Simulation summary

HSE06 predicts that GeSiO4 (Cmmm) (+2.25% shear strain between [001] and [100]) has a calculated Eg (direct) of 5.119 eV.
TASK gives ordered WSe₁.₇₅Te₀.₂₅ (Cm) (under biaxial strain of +2.4% in the (100) plane, other dimensions fixed) a calculated Eg (direct) of 1.198 eV.
As measured, unstrained SiO2 (P42/mnm) has an optical gap of 8.75 eV (single crystal, 290 K, optical absorption threshold). GW (G0W0@PBE) gives SiO₂ (C222₁) (under uniaxial strain of +1% in the [001] direction) a calculated Eg (direct) of 8.785 eV.
PBE predicts that PbSc₂B₂O₇ (R32) (under uniaxial strain of +1% in the [0001] direction) has a calculated Eg (direct) of 4.248 eV.